DFT results

vanadium tungsten hafnium nitride V2WHfN4 (space group #156) / DFT (PBEsol) / theoretical energy gap 0.00 eV
ordered Hf0.5Zr0.5O2 (space group #65) / BLYP / volume per atom 13.3 Å³/atom
SnGeSi2O8 (space group #143), +2.4% biaxial strain in the (0001) plane / r2SCAN meta-GGA / lattice strain Δd/d0 of the (0001) planes -0.743 %
rock-salt PbTe (space group Fm-3m), -2.4% uniaxial strain along [001] / DFT (PBEsol) / volume per atom 32.5 Å³/atom; vs experiment: unstrained PbTe (Fm-3m): volume 33.61 Å³/atom (298 K, diffraction)
rutile HfO2 (space group P42/mnm), -3% biaxial strain in the (001) plane / PET-OMat-S (machine-learned potential) / softest optical mode frequency at q = 0 (negative if unstable) 67.65 cm^-1
platinum iridium germanide PtIrGe2 (space group #26), -0.8% biaxial strain in the (001) plane / DFT (PBEsol) / distance from iridium to the furthest atom in its first coordination sphere 3.019 Å / lattice strain Δd/d0 of the (001) planes 0.651 %
lead mercury sulfide Pb3Hg2S5 (space group #12) / WC (remark: doubtful: it includes the strain energy of another functional's geometry) / E_f -0.35 eV atom⁻¹
ordered W0.5Mo0.5N (space group #156) / DFT-LDA (remark: doubtful: it includes the strain energy of another functional's geometry) / E_f -0.49 eV atom⁻¹
rutile-type ZrO2 (space group P42/mnm), +0.5% biaxial strain in the (001) plane / DFT (PBEsol) / strain energy Es 0.541 meV atom⁻¹ / mean in-plane stress (negative in compression) 1.675 GPa
lanthanum niobium oxide LaNbO4 (space group #13) / AM05 / volume per atom 13.6 Å³/atom; vs experiment: LaNbO4 (C2/c): volume 13.85 Å³/atom (diffraction)
FeCo9 (space group Amm2), -1% uniaxial strain along [010] / PET-OMat-S (machine-learned potential) / strain energy Es 0.832 meV atom⁻¹ / σ_uniaxial (tensile > 0) -2.556 GPa
zinc oxide ZnO, 2D form, +1.5% biaxial strain in its plane / rigid-ion Morse (force field) / strain energy Es 9.231 meV atom⁻¹ / mean in-plane stress (σxx + σyy)/2 (negative in compression) 2.373 N/m
Fe3SO6 (space group #146), at 5 GPa / DFT (PBEsol) / total magnetic moment per atom 0.40 μB/atom
sphalerite ZnSe, +3% biaxial strain in the (001) plane / DFT (PBEsol) / volume per atom 22.8 Å³/atom; vs experiment: unstrained ZnSe (F-43m): volume 22.76 Å³/atom (diffraction)
B1 GaP / DFT (PBE) / DOS within ~0.2 eV of EF 0.557 states/eV per atom / average electron speed at the Fermi level 7.996 10⁵ m/s / E − EZB 410.4 meV atom⁻¹
KScHg2F8 (space group Cm) / r2SCAN meta-GGA / theoretical energy gap 2.40 eV
zirconium cobalt germanide Zr4Co7Ge6 (space group #229), -0.5% uniaxial strain along [001] / DFT (PBE) / volume per atom 14.4 Å³/atom
sodium chromium oxide NaCrO2 (space group #12), +1.5% biaxial strain in the (001) plane / mBJ / theoretical energy gap 3.58 eV
one-dimensional long-period superstructure PdCu3 (space group #123), at 4.5 GPa / DFT (PBEsol) / DOS within ~0.4 eV of EF 0.296 states/eV per atom
rutile-type CaBr2, at 3 GPa / DFT (PBE) / volume per atom 31.5 Å³/atom; vs experiment: CaBr2 (Pnnm) at ambient pressure: volume 32.74 Å³/atom (diffraction)
Be (space group #194), +1.6% biaxial strain in the (0001) plane / r²SCAN+rVV10 / volume per atom 8.2 Å³/atom; vs experiment: unstrained Be (P63/mmc): volume 8.11 Å³/atom (diffraction)
scandium aluminum oxide ScAl3O6 (space group #146), -0.5% biaxial strain in the (0001) plane / DFT (PBEsol) / volume per atom 9.2 Å³/atom
ordered Ge0.5Si0.5O2 (space group #150) / DFT (PBE) (remark: doubtful) / reciprocal of the direction-averaged inverse hole effective mass 2.200 m_0
hafnium molybdenum rhenium sulfide HfMo2ReS8 (space group #156) / DFT (PBE) (remark: doubtful: the smearing may have much effect on the result) / largest atomic spin magnetic moment 0.002 Bohr magnetons